Crystal	Symmetry	Case	Functional	Remark	Result	observed
chalcopyrite copper indium ditelluride	-	-0.75% axial strain in the [001] direction	r2SCAN0	-	computed E_gap 1.9 eV	unstrained CuInTe2 (I-42d): band gap = 1.0 eV
In2AlSe4	No. 113	-	MS-PBEl	-	cell volume per atom 30 Å³ per atom	-
C2H4O2SSe	No. 7	-2% axial strain in the [010] direction	HSE06+D3	-	cell volume per atom 12 Å³ per atom	unstrained C2H4O2SSe (Pc): volume = 11.87 Å³/atom (173 K, diffraction)
In2Ga5P6Sb	No. 160	biaxially strained by +0.75% in the (0001) plane	PET-OMAD-S (machine-learned potential)	-	cell volume per atom 23 Å³ per atom	-
CaPtPd2	No. 123	-	MS-PBEl	-	cell volume per atom 17 Å³ per atom	-
In7GaAs5Sb3	No. 160	-	PBEsol	without LO-TO splitting	maximum zone-center phonon frequency (no LO-TO splitting) 241 cm-1	-
Mg4Zn4Se7Te	No. 156	-	PBEsol	-	E_form -0.9 eV per atom	-
LaSO	No. 64	+2.4% [100]/[001] shear strain	PBEsol	-	energy difference ΔE with respect to the unstrained lattice 1.128 meV/atom; shear stress τ 0.796 GPa	-